DFT results

Crystal & Space group & System & Functional & Remark & Result & experiment \\
\hline
rhombohedral V$_2$HfC$_2$ & R-3m, no. 166 & - & HSE06 & - & lowest zone-centre optic mode frequency (negative when imaginary) 139.2 cm-1 & - \\
orthorhombic Ag$_5$Pt & Cmmm, no. 65 & - & EAM (force field) & - & lowest zone-centre optic mode frequency (negative when imaginary) 86.76 cm-1 & - \\
rhombohedral Bi$_2$Li$_3$Cs$_3$ & R-3m, no. 166 & - & LDA & - & volume 37.5 Å3/atom & - \\
Pb2Fe2OS2F2 & I4/mmm & -1% biaxial strain in the (001) plane & BEEF-vdW & - & net magnetic moment μ 0.88 μB/atom & - \\
rhombohedral NbLu$_2$LiO$_6$ & R3, no. 146 & - & GGA-PBEsol & - & elastic stiffness c33 73.70 GPa; elastic stiffness c44 52.29 GPa; ν (Hill average) 0.201; longitudinal acoustic velocity (polycrystalline average) 4.447 km/s; polycrystalline transverse sound velocity 2.721 km/s; Debye temperature from elastic constants 385.9 K & - \\
MgPbZnSnTe4 & P2/m & - & r²SCAN & - & enthalpy of formation -0.46 eV atom⁻¹ & - \\
monoclinic InSr$_2$SbO$_6$ & C2/m, no. 12 & - & MS2 & - & electron effective mass m* 0.33 m_0 & - \\
PtMn & P4/mmm & +0.75% biaxial strain in the (110) plane & LDA (VWN) & - & calculated band gap 0.00 eV & unstrained PtMn (P4/mmm): band gap 0 eV (metallic, no gap) \\
rhombohedral aluminium chloride & R-3, no. 148 & P = 3 GPa & PBEsol+SOC & - & calculated band gap 5.20 eV & - \\
orthorhombic CoFe$_3$B$_2$ & Fmm2, no. 42 & - & SCAN & doubtful: it includes the strain energy of another functional's geometry & enthalpy of formation -0.28 eV atom⁻¹ & - \\
Ba2RhCu2 & R-3m & - & SOGGA & - & density of states within about 0.2 eV of the Fermi energy 0.737 states/eV per atom & - \\
tetragonal ZnPd$_3$Mg$_2$ & P4/mmm, no. 123 & - & r²SCAN & - & bulk resistivity × MFP, c direction 9.830 10⁻¹⁶ Ω m² & - \\
cubic disodium oxide & Fm-3m, no. 225 & - & GGA-PBEsol & - & bulk modulus B$_0$ 49 GPa & bulk modulus 55.6 GPa (synchrotron powder X-ray diffraction in a diamond anvil cell) \\
monoclinic Al$_2$AuPdTa$_2$ & C2/m, no. 12 & - & r²SCAN & - & calculated band gap 0.00 eV & - \\
tetragonal PbBa$_4$Te$_5$ & I4/mmm, no. 139 & - & rev-vdW-DF2 & - & electron effective mass m* 0.18 m_0 & - \\
ZrMo2N & P4/nmm & on the lattice of ZrNb2N & r²SCAN & - & average nearest-neighbor distance ⟨d$_{NN}$⟩ 2.394 Å; mean first-shell distance at the Mo site 2.765 Å & - \\
GaWCN & P3m1 & - & GGA-PBEsol & without LO-TO splitting & highest Γ-point phonon frequency 717 cm-1 & - \\
tetragonal GaRh$_2$BaAs & I4mm, no. 107 & - & LAK & doubtful: it includes the strain energy of another functional's geometry & enthalpy of formation -0.85 eV atom⁻¹ & - \\
orthorhombic Sn$_3$Pt$_3$Zr$_2$Hf & Amm2, no. 38 & - & LDA & - & density of states within about 0.2 eV of the Fermi energy 0.548 states/eV per atom & - \\
tetragonal Ru$_3$CrTa$_4$N$_4$ & I4mm, no. 107 & - & r²SCAN & - & volume 11.7 Å3/atom & - \\
trigonal Ta$_6$CN$_5$ & P-31m, no. 162 & - & PET-MAD-S 1.6 (machine-learned potential) & - & lowest zone-centre optic mode frequency (negative when imaginary) 124.7 cm-1 & - \\
tetragonal Ag$_4$Pd$_2$Ba & I4/mmm, no. 139 & - & r²SCAN & - & density of states within about 0.2 eV of the Fermi energy 0.300 states/eV per atom & - \\
BaSrCdMoO6 & F-43m & - & EV93 & doubtful & hole conductivity effective mass (directional harmonic mean) 0.695 m_0 & - \\
KCaAs & P4/nmm & - & HSE06 & - & calculated minimum direct band gap 2.257 eV & - \\
cubic Ni$_3$Sb & Pm-3m, no. 221 & - & GGA-PBEsol & - & lowest zone-centre optic mode frequency (negative when imaginary) 149.8 cm-1 & - \\
tetragonal Sr$_2$SSe & P4/mmm, no. 123 & (110) in-plane biaxial strain of -2.25%, no out-of-plane cell relaxation & r²SCAN & - & average nearest-neighbor distance ⟨d$_{NN}$⟩ 3.014 Å; shortest center-to-vertex distance in the S coordination polyhedron 3.014 Å; maximum distance from S to its first-shell neighbors 3.083 Å & - \\
rhombohedral Si$_2$CGe & R3m, no. 160 & - & mBEEF & doubtful: it includes the strain energy of another functional's geometry & enthalpy of formation 0.32 eV atom⁻¹ & - \\
Sr2AuN & R-3m & on the lattice of Ca2AuN & r²SCAN & - & calculated minimum direct band gap 0.504 eV & - \\
TaVNi6 & Cmmm & +2% uniaxial strain along [100] & optB88-vdW & - & density of states within about 0.2 eV of the Fermi energy 0.570 states/eV per atom & - \\
tetragonal W$_2$Ta$_3$ & I4/mmm, no. 139 & - & r²SCAN & - & bulk resistivity × MFP, c direction 9.005 10⁻¹⁶ Ω m² & - \\
monoclinic Al$_3$V$_2$Nb & C2/m, no. 12 & - & GGA-PBEsol & - & volume 14.7 Å3/atom & - \\
tetragonal HgCdO$_2$ & I-42d, no. 122 & - & GGA-PBEsol & without LO-TO splitting & highest Γ-point phonon frequency 445 cm-1 & - \\